DFT results

We ran r²SCAN on tetragonal PbTiO3 (space group P4mm) and found that its unit-cell parameter a is 3.866 angstrom, its ρ is 7.709 g/cm^3 and its nearest-neighbor distance averaged over all atoms is 1.994 angstrom. In experiments on PbTiO3 (P4mm), a = 3.895, c = 4.146 Å (tetragonal perovskite, 298 K) and the density is 8.014 g/cm³ (perovskite, from unit-cell volume).
We ran PBEsol on rhombohedral Bi (space group R-3m) and found that its unit-cell parameter a is 4.528 angstrom, its unit-cell edge length c is 11.63 angstrom, its ρ is 10.08 g/cm^3, its nearest-neighbor distance averaged over all atoms is 3.080 angstrom, its shortest Bi–neighbor distance in the first coordination shell is 3.080 angstrom and its longest Bi bond length in the first coordination shell is 3.449 angstrom. Experimentally, it has a = 4.55, c = 11.862 Å (α, rhombohedral, hexagonal axes) and a density of 9.8 g/cm³ (native bismuth).
When BeZnSeTe (space group R3m) (-2% (0001) biaxial strain) is calculated with PBEsol, the unit-cell parameter a is 3.896 angstrom, the unit-cell edge length c is 19.63 angstrom, the ρ is 5.423 g/cm^3, the nearest-neighbor distance averaged over all atoms is 2.308 angstrom, the shortest Se–neighbor distance in the first coordination shell is 2.205 angstrom and the longest Se bond length in the first coordination shell is 2.417 angstrom.
We ran PBE+D3(BJ) on GaAlO₃ (space group R3m) (-0.5% (0001) biaxial strain) and found that its unit-cell parameter a is 3.004 angstrom, its unit-cell edge length c is 19.97 angstrom, its ρ is 4.619 g/cm^3, its nearest-neighbor distance averaged over all atoms is 1.854 angstrom, its shortest Ga–neighbor distance in the first coordination shell is 1.835 angstrom and its longest Ga bond length in the first coordination shell is 1.840 angstrom.
When rock-salt MgSe is calculated with PBEsol, the unit-cell parameter a is 5.448 angstrom, the ρ is 4.242 g/cm^3 and the nearest-neighbor distance averaged over all atoms is 2.724 angstrom. As measured, it has a = 5.46 Å (rock salt, 300 K, X-ray diffraction) and a density of 4.2 g/cm³ (rock salt).
When A15 Mo3Si (space group Pm-3n) is calculated with PBEsol, the unit-cell parameter a is 4.863 angstrom, the ρ is 9.121 g/cm^3 and the nearest-neighbor distance averaged over all atoms is 2.503 angstrom. Experiment gives it a = 4.89 Å and a density of 8.97 g/cm³ (A15, from lattice constants, X-ray).
When L12 Pt₃Sn (space group Pm-3m) is calculated with PBEsol, the unit-cell parameter a is 4.006 angstrom, the ρ is 18.18 g/cm^3, the nearest-neighbor distance averaged over all atoms is 2.833 angstrom and the average nearest-neighbor distance around Sn (CN = 12) is 2.833 angstrom. Experiment gives Pt3Sn (Pm-3m) a = 3.998 Å (Cu3Au type (L1_2), from Sn-rich two-phase alloys, X-ray diffraction).
When nickeline (NiAs) (space group P6₃/mmc) is calculated with PBEsol, the unit-cell parameter a is 3.601 angstrom, the unit-cell edge length c is 4.946 angstrom, the ρ is 7.989 g/cm^3, the nearest-neighbor distance averaged over all atoms is 2.419 angstrom, the shortest As–neighbor distance in the first coordination shell is 2.419 angstrom and the longest As bond length in the first coordination shell is 2.419 angstrom. As measured, it has a = 3.602, c = 5.009 Å (nickeline) and a density of 7.78 g/cm³.
We ran PBEsol on rock-salt LaS (space group Fm-3m) (at 1 GPa) and found that its unit-cell parameter a is 5.785 angstrom, its ρ is 5.867 g/cm^3, its nearest-neighbor distance averaged over all atoms is 2.892 angstrom, its shortest La–neighbor distance in the first coordination shell is 2.892 angstrom, its longest La bond length in the first coordination shell is 2.892 angstrom and its (V − V_0)/V_0 is -1.062 %. As measured, LaS (cubic, Fm-3m) at ambient pressure has a density of 5.61 g/cm³ (298 K). As measured, LaS (rock-salt, Fm-3m) at ambient pressure has a = 5.84 Å.
When NaNCO (space group R3m) (+1.5% (0001) biaxial strain) is calculated with r²SCAN, the unit-cell parameter a is 3.614 angstrom, the unit-cell edge length c is 14.97 angstrom, the ρ is 1.912 g/cm^3, the nearest-neighbor distance averaged over all atoms is 1.507 angstrom, the shortest N–neighbor distance in the first coordination shell is 1.187 angstrom and the longest N bond length in the first coordination shell is 1.187 angstrom. As measured, unstrained NaNCO (F5_1 type, R3m) has a density of 1.937 g/cm³. As measured, unstrained NaNCO (R3m) has a = 3.576, c = 15.1 Å.
We ran PBEsol on D022 TiAl3 (space group I4/mmm) (at 3 GPa) and found that its unit-cell parameter a is 3.783 angstrom, its unit-cell edge length c is 8.480 angstrom, its ρ is 3.524 g/cm^3, its nearest-neighbor distance averaged over all atoms is 2.675 angstrom, its shortest Al–neighbor distance in the first coordination shell is 2.675 angstrom and its longest Al bond length in the first coordination shell is 2.841 angstrom. Measurements on TiAl3 (I4/mmm) at ambient pressure find a density of 3.36 g/cm³. Measurements on TiAl3 (tetragonal, I4/mmm) at ambient pressure find a = 3.849 Å.
When Ru (space group Fm-3m) is calculated with r²SCAN (remark: doubtful), the unit-cell parameter a is 3.790 angstrom, the ρ is 12.33 g/cm^3 and the nearest-neighbor distance averaged over all atoms is 2.680 angstrom. Experimentally, Ru (hexagonal, P63/mmc) has a density of 12.41 g/cm³ (293 K).
When alpha-AlH₃ (at 3 GPa) is calculated with PBEsol, the unit-cell parameter a is 4.221 angstrom, the unit-cell edge length c is 11.63 angstrom, the ρ is 1.666 g/cm^3, the nearest-neighbor distance averaged over all atoms is 1.712 angstrom, the shortest Al–neighbor distance in the first coordination shell is 1.712 angstrom and the longest Al bond length in the first coordination shell is 1.712 angstrom. In experiments on AlH3 (R-3c) at ambient pressure, a = 4.449, c = 11.804 Å (powder). In experiments on AlH3 (α, R-3c) at ambient pressure, the density is 1.477 g/cm³.
When ZnTe is calculated with PBEsol, the unit-cell parameter a is 6.068 angstrom, the ρ is 5.736 g/cm^3 and the nearest-neighbor distance averaged over all atoms is 2.628 angstrom. When it is measured, a = 6.104 Å (300 K) and the density is 5.636 g/cm³ (zincblende).
We ran PBEsol on Mg3ZnO4 (space group P4/mmm) (-1.6% biaxial strain in the (001) plane) and found that its unit-cell parameter a is 2.944 angstrom, its unit-cell edge length c is 8.559 angstrom, its ρ is 4.527 g/cm^3, its nearest-neighbor distance averaged over all atoms is 2.082 angstrom, its shortest O–neighbor distance in the first coordination shell is 2.082 angstrom and its longest O bond length in the first coordination shell is 2.164 angstrom.
We ran PBEsol on rutile MgF2 (space group P42/mnm) and found that its unit-cell parameter a is 4.626 angstrom, its unit-cell edge length c is 3.055 angstrom, its ρ is 3.165 g/cm^3, its nearest-neighbor distance averaged over all atoms is 1.984 angstrom and its average nearest-neighbor distance around F (CN = 3) is 1.993 angstrom. When MgF2 (P42/mnm) is measured, a = 4.621, c = 3.05 Å (sellaite, rutile type, 291 K, X-ray diffraction) and the density is 3.18 g/cm³ (Irtran 1).
When C40 CrSi₂ is calculated with r²SCAN, the unit-cell parameter a is 4.366 angstrom, the unit-cell edge length c is 6.317 angstrom, the ρ is 5.167 g/cm^3 and the nearest-neighbor distance averaged over all atoms is 2.453 angstrom. In experiments on it, a = 4.422 Å and the density is 4910 kg/m³ (C40).
We ran PBEsol on In₄P₃Sb (space group P-43m) and found that its unit-cell parameter a is 6.041 angstrom, its ρ is 5.077 g/cm^3 and its nearest-neighbor distance averaged over all atoms is 2.597 angstrom.
When alpha-GeTe (at 1.5 GPa) is calculated with PBEsol, the unit-cell parameter a is 4.131 angstrom, the unit-cell edge length c is 10.30 angstrom, the ρ is 6.550 g/cm^3, the nearest-neighbor distance averaged over all atoms is 2.825 angstrom, the shortest Ge–neighbor distance in the first coordination shell is 2.825 angstrom and the longest Ge bond length in the first coordination shell is 3.063 angstrom. Experiment gives GeTe (R3m) at ambient pressure a = 4.162, c = 10.672 Å (polycrystal, 295 K, XRD) and a density of 6.2 g/cm³.
We ran PBEsol on LiAsF6 (space group R-3) (remark: doubtful) and found that its unit-cell parameter a is 5.021 angstrom. Experimentally, LiAsF6 (R-3) has a = 5.016, c = 13.028 Å (powder XRD).
When brucite MgH₂O₂ (at 1.5 GPa) is calculated with r²SCAN+D3(BJ), the unit-cell parameter a is 3.102 angstrom, the unit-cell edge length c is 4.515 angstrom, the ρ is 2.574 g/cm^3, the nearest-neighbor distance averaged over all atoms is 1.184 angstrom, the shortest Mg–neighbor distance in the first coordination shell is 2.069 angstrom and the longest Mg bond length in the first coordination shell is 2.069 angstrom. Experiment gives MgH2O2 (P-3m1) at ambient pressure a density of 2.4 g/cm³ (293 K). Experiment gives MgH2O2 (brucite, P-3m1) at ambient pressure a = 3.147, c = 4.769 Å.
When Cd₂STe (space group P-4m2) (+0.75% (001) biaxial strain) is calculated with PBEsol, the unit-cell parameter a is 4.402 angstrom, the unit-cell edge length c is 6.073 angstrom, the ρ is 5.424 g/cm^3, the nearest-neighbor distance averaged over all atoms is 2.626 angstrom, the shortest S–neighbor distance in the first coordination shell is 2.573 angstrom and the longest S bond length in the first coordination shell is 2.573 angstrom.
When moissanite-6H (SiC) (under uniaxial strain of +1.5% in the [0001] direction) is calculated with PBEsol, the unit-cell parameter a is 3.074 angstrom, the unit-cell edge length c is 15.33 angstrom, the ρ is 3.184 g/cm^3, the nearest-neighbor distance averaged over all atoms is 1.889 angstrom, the shortest C–neighbor distance in the first coordination shell is 1.888 angstrom and the longest C bond length in the first coordination shell is 1.914 angstrom. When unstrained SiC (6H, P63mc) is measured, a = 3.078, c = 15.102 Å (X-ray diffraction) and the density is 3.21 g/cm³ (calculated from cell, X-ray).
We ran PBEsol on Li₂AuSn (space group F-43m) (at 4 GPa) and found that its unit-cell parameter a is 6.324 angstrom, its ρ is 8.657 g/cm^3, its nearest-neighbor distance averaged over all atoms is 2.738 angstrom, its shortest Sn–neighbor distance in the first coordination shell is 2.738 angstrom, its longest Sn bond length in the first coordination shell is 2.738 angstrom and its (V − V_0)/V_0 is -5.180 %. Experimentally, Li2AuSn (F-43m) at ambient pressure has a = 6.438 Å (diffraction).